DFT results

Task: estimate the DFT (PBEsol) result for GaAlB₂Sb₄ (No. 38).
Answer: volume 23.0 Å³/atom

Task: estimate the DFT (PBEsol) result for Au2Ag3 (R-3m).
Answer: volume 16.7 Å³/atom

Task: estimate the GFN1-xTB (tight binding) result for NbPtS₃Se (No. 156) (remark: doubtful: it relaxed to a cell whose proportions differ from the given one's by over 8%).
Answer: volume 15.3 Å³/atom

Task: estimate the MACE-MPA-0+D3(BJ) (machine-learned potential) result for BiSbAlS4Br (Cm) (-0.8% biaxial strain in the (001) plane).
Answer: volume 23.2 Å³/atom

Task: estimate the DFT (PBEsol) result for Ca₂MgS₃ (No. 164).
Answer: volume 20.6 Å³/atom

Q: What does DFT (r2SCAN) give for CsTlY₂Se₄ (No. 187)?
A: The volume is 30.8 Å³/atom.

Task: estimate the DFT (LDA) result for NaCaCdAs (No. 216).
Answer: volume 22.2 Å³/atom

Task: estimate the HSEsol result for CuAuIn₄ (No. 123).
Answer: volume 21.6 Å³/atom

Task: estimate the DFT (PBEsol) result for SrCdCu₂As₂ (No. 164).
Answer: volume 19.0 Å³/atom

Task: estimate the BEEF-vdW result for Ba₄PO (No. 10).
Answer: volume 41.5 Å³/atom

Task: estimate the DFT (LDA) result for Ti₂ZrS₄Se₂ (No. 156) (biaxial ε_∥ = -0.5%, (0001) plane).
Answer: volume 19.2 Å³/atom

Task: estimate the DFT (PBEsol) result for La2Fe2Al2C (C2/m) (+0.8% biaxial strain in the (001) plane).
Answer: volume 18.3 Å³/atom

Task: estimate the DFT (PBEsol) result for MoMn₄ (No. 87).
Answer: volume 11.6 Å³/atom

Task: estimate the r2SCAN+D3(BJ) result for In₂Ga₂AsP₃ (No. 5).
Answer: volume 23.1 Å³/atom

Q: What does hybrid DFT (HSE06) give for HfPdCuSn (No. 216)?
A: The volume is 17.1 Å³/atom.

Q: What does DFT (PBEsol) give for aluminium sulfide (No. 9)?
A: The volume is 21.3 Å³/atom.

Q: What does DFT (r2SCAN) give for HgZn₄Te₅ (No. 82)?
A: The volume is 29.8 Å³/atom.

Q: What does MACE-MPA-0 (machine-learned potential) give for Ti₃Fe₂In (No. 123)?
A: The volume is 15.1 Å³/atom.

Q: What does SevenNet-0 (machine-learned potential) give for Ba2InSbO6 (Fm-3m)?
A: The volume is 14.8 Å³/atom.

Q: What does hybrid DFT (HSE06) give for InB3N3P (R3m)?
A: The volume is 9.5 Å³/atom.

Q: What does HISS+SOC give for AlIn3O4F4 (P3m1)?
A: The volume is 14.1 Å³/atom.

Task: estimate the r2SCANh result for manganese monoxide (No. 36) (remark: doubtful: it relaxed to a cell whose proportions differ from the given one's by over 8%).
Answer: volume 13.0 Å³/atom
When MnO (Fm-3m) is measured, the volume is 10.98 Å³/atom (diffraction).

Q: What does EAM (force field) give for 2H-gold?
A: The volume is 17.0 Å³/atom.
Experimentally, it has a volume of 17.77 Å³/atom (diffraction).

Task: estimate the MACE-MPA-0 (machine-learned potential) result for Ga4In2PSb5 (P3m1) (-1.2% biaxial strain in the (11-20) plane).
Answer: volume 29.8 Å³/atom

Q: What does DFT (PBEsol) give for CoMn₇ (No. 225)?
A: The volume is 10.3 Å³/atom.

Task: estimate the r2SCAN+rVV10 result for WMoSe₄ (No. 187).
Answer: volume 20.7 Å³/atom

Q: What does MACE-MPA-0 (machine-learned potential) give for Mo2CP (P63/mmc)?
A: The volume is 12.1 Å³/atom.

Q: What does DFT (PBEsol) give for CaSn₂Se₃ (No. 71)?
A: The volume is 26.3 Å³/atom.

Q: What does PET-MAD-S 1.6 (machine-learned potential) give for Ba₃SeTe₂ (No. 71)?
A: The volume is 41.1 Å³/atom.

Task: estimate the SCAN+rVV10 result for 1T-HfSe2 (P-3m1).
Answer: volume 25.0 Å³/atom

Q: What does DFT (r2SCAN) give for ScIrCu (No. 63)?
A: The volume is 16.0 Å³/atom.

Task: estimate the DFT (LDA) result for CsAuPbTe₂ (No. 67).
Answer: volume 36.0 Å³/atom